Compound & Symmetry & System & Functional & Result & lab value \\
\hline
CsNa2Ag3Sb2 & R-3m & - & r2SCAN+rVV10 & magnetic moment 0.00 μB per atom & - \\
LiAuI2 & I-42m & - & r2SCAN+rVV10 & formation energy -0.66 eV per atom & - \\
tetragonal Sn$_3$AuSr & P4/nmm, tetragonal & - & DFT-r2SCAN & formation energy -0.41 eV per atom & - \\
hexagonal TaCdS$_2$ & P6$_3$/mmc, hexagonal & - & DFT-r2SCAN & computed band gap 0.00 eV & - \\
hexagonal InPdTh & P$\bar{6}$2m, hexagonal & element: Pd & DFT-r2SCAN & mean screening shift of Pd 3d5/2 0.65 eV & - \\
CH6B6As & P-3m1 & - & DFT-r2SCAN & magnetic moment 0.00 μB per atom & - \\
monoclinic RhCs$_3$ClF$_5$ & Cm, monoclinic & temperature: 300 & PET-MAD, anharmonic (SCPH), on a structure that the potential relaxed and DFT didn't & lowest static frequency in the superlattice at 300 K by SCPH in a learned potential 17 cm⁻¹; static frequency of the softest mode that doubles the cell at 300 K by SCPH in a learned potential 17 cm⁻¹; static frequency of the lowest optical mode at Γ, if it's polar, at 300 K by SCPH in a learned potential 48 cm⁻¹; anharmonicity σ, with zero-point motion, at 300 K by SCPH in a learned potential 0.26; vibrational free energy at 300 K by SCPH in a learned potential -27.5 meV per atom; temperature from which it is stable by SCPH in a learned potential 0.0 K & - \\
BaB2O4 & P21/c & - & DFT-r2SCAN & magnetic moment 0.00 μB per atom & - \\
NaSbS2 & P2/c & - & DFT-r2SCAN & volume 23.8 Å³ per atom & NaSbS2 (P-1): volume = 23.95 Å³/atom (diffraction) \\
monoclinic Zr$_2$Se$_3$S$_3$ & Pm, monoclinic & - & HSE06+D3 & computed least direct gap 1.20 eV; density 5.03 g/cm³; energy above competing phases 45 meV/atom & - \\
RbMoAsO6 & Ima2 & - & DFT-r2SCAN & formation energy -1.86 eV per atom & - \\
cubic PdTcHf$_2$ & Fm$\bar{3}$m, cubic & - & DFT-PBEsol & resistivity at 300 K of a square wire 8 nm wide 24.2 μΩ cm & - \\
monoclinic MoK$_2$Se$_4$ & P2$_1$/m, monoclinic & - & r2SCAN+rVV10 & formation energy -0.95 eV per atom & - \\
monoclinic Mo$_2$BeO$_7$ & C2, monoclinic & - & DFT-r2SCAN & computed band gap 3.38 eV & - \\
LaInSn2 & P4/mmm & - & DFT-r2SCAN & formation energy -0.59 eV per atom & - \\
monoclinic MgRb$_2$SiS$_4$ & C2, monoclinic & - & r2SCAN+rVV10 & density 2.61 g/cm³; energy above competing phases 31 meV/atom; cohesive energy 3.96 eV/atom & - \\
orthorhombic Ni$_3$Cs$_2$Se$_4$ & Fmmm, orthorhombic & - & DFT-HSE06 & computed band gap 1.95 eV & - \\
orthorhombic RhTeCl & Pmmn, orthorhombic & - & r2SCAN+rVV10 & magnetic moment 0.00 μB per atom & - \\
orthorhombic Cu$_2$Ca & Imma, orthorhombic & - & linear response in PBEsol & electron-phonon coupling λ 0.19 & - \\
tetragonal AlBeRe$_2$Si$_2$ & P4mm, tetragonal & - & DFT-r2SCAN & volume 12.7 Å³ per atom & - \\
hexagonal BeIr$_3$YSi & P$\bar{6}$m2, hexagonal & - & DFT-r2SCAN & highest vibration at Γ, without the longitudinal shift 599 cm⁻¹; lowest optical vibration 61 cm⁻¹; frequency of Y in step with its own copies 106 cm⁻¹ & - \\
tetragonal Co$_2$NaP$_2$ & I4/mmm, tetragonal & - & DFT-r2SCAN & phonon-limited resistivity at 300 K 20.7 μΩ cm & - \\
rhombohedral Ag$_4$TeS$_7$ & R3, rhombohedral & wavelength: 633, thickness: 200 & DFT-PBEsol & least plasma energy over polarisations 4.08 eV; width of the clear window above the lowest plasmon 0.00 eV; reflectance at 633 nm 20 %; plasmonic quality −ε1/ε2 at 633 nm 0.00; lightness L* 54; redness a* 0.00 & - \\
AlPO4 & I-4 & - & DFT-HSE06 & formation energy -2.79 eV per atom & AlPO4 (phase not stated): formation enthalpy = -1733.8 kJ/mol (single crystal, 298 K) \\
cubic PtSrP & P2$_1$3, cubic & - & DFT-r2SCAN & magnetic moment 0.00 μB per atom & - \\
rhombohedral AlNaF$_4$ & R$\bar{3}$m, rhombohedral & - & DFT-r2SCAN & electronic permittivity 1.73; lowest optical vibration 23 cm⁻¹; highest vibration at Γ, with the longitudinal shift 792 cm⁻¹ & - \\
β-SeO$_2$ & - & start: r²SCAN & G0W0@r2SCAN & least direct gap by G0W0 from r2SCAN 6.13 eV; excess of the least direct gap over the band gap by G0W0 from r2SCAN 0.25 eV & - \\
trigonal Si$_2$S$_3$ & P$\bar{3}$1m, trigonal & - & DFT-HSE06 & computed band gap 3.65 eV & - \\
CoSb2O3Br2 & P-1 & - & r2SCAN+rVV10 & density 5.25 g/cm³; energy above competing phases -15 meV/atom; cohesive energy 3.94 eV/atom & - \\
orthorhombic WNbTlO$_6$ & Ima2, orthorhombic & - & DFT-r2SCAN & electronic permittivity 4.96; lowest optical vibration at Γ 12 cm⁻¹; highest vibration at Γ, with the longitudinal shift 980 cm⁻¹ & - \\
rhombohedral Pt$_2$SrGe & R$\bar{3}$m, rhombohedral & - & DFT-r2SCAN & magnetic moment 0.00 μB per atom & - \\
monoclinic AlBiSrO$_4$ & Cm, monoclinic & - & DFT-r2SCAN & computed least direct gap 3.39 eV & - \\